DFT results

When Mg5Te4Se [R-3m, #166] is calculated with HSE06+D3, the computed minimum direct band gap is 2.04 eV and the density is 5.03 g/cm³.
When Rb4TiSiAs4 [I222] is calculated with HSE, the computed minimum direct band gap is 1.41 eV and the computed SOC-corrected band gap is 1.36 eV.
We ran r²SCAN on Sr4AgO6 [C2/c, #15] and found that its computed minimum direct band gap is 0.63 eV.
We ran HSE on Ba2FeTiO6 [I4/mmm, #139] and found that its computed minimum direct band gap is 1.90 eV.
When uranyl selenite [P2_1/m, #11] is calculated with HSE, the computed minimum direct band gap is 4.19 eV.
We ran HSE on beta-HfB2O5 and found that its computed minimum direct band gap is 6.43 eV.
When Zn4PSeSCl [I-4, #82] is calculated with HSE, the computed minimum direct band gap is 2.67 eV, the computed SOC-corrected band gap is 2.62 eV, the density is 4.14 g/cm³ and the formation energy ΔEcp relative to the most competing phases is 19 meV/atom.
We ran HSE on CuBS2 [Pna2_1, #33] and found that its computed minimum direct band gap is 3.02 eV. In the lab, CuBS2 (I-42d) shows an optical gap of 3.61 eV (at an unstated temperature, by diffuse reflectance, on a powder).
We ran HSE06+D3 on CuInF6 [R-3] and found that its computed minimum direct band gap is 4.09 eV, its computed SOC-corrected band gap is 4.05 eV, its density is 4.85 g/cm³ and its formation energy ΔEcp relative to the most competing phases is 0 meV/atom.
When Co2Sn3Te3 [R-3, #148] is calculated with HSE, the computed minimum direct band gap is 1.11 eV.
We ran HSE on AgMgZnAlO4 [Pc] and found that its computed minimum direct band gap is 2.86 eV and its computed SOC-corrected band gap is 2.56 eV.
We ran HSE on NaSr4GaAs2Te3 [P2_1/c, #14] and found that its computed minimum direct band gap is 1.90 eV and its computed SOC-corrected band gap is 1.75 eV.
We ran HSE on tetragonal β-bismuth oxide and found that its computed minimum direct band gap is 2.86 eV, its computed SOC-corrected band gap is 2.64 eV, its density is 8.73 g/cm³ and its formation energy ΔEcp relative to the most competing phases is 12 meV/atom. In the lab, it shows a band gap of 2.58 eV (β, tetragonal) and a density of 9.14 g/cm³ (β, tetragonal).
We ran HSE on In3Al3SiS8 [P4_222, #93] and found that its computed minimum direct band gap is 1.15 eV.
We ran HSE on YGeTe3 [P-31c, #163] and found that its computed minimum direct band gap is 1.74 eV and its computed SOC-corrected band gap is 1.19 eV.
We ran HSE on antimony telluride [P-3c1, #165] and found that its computed minimum direct band gap is 0.71 eV.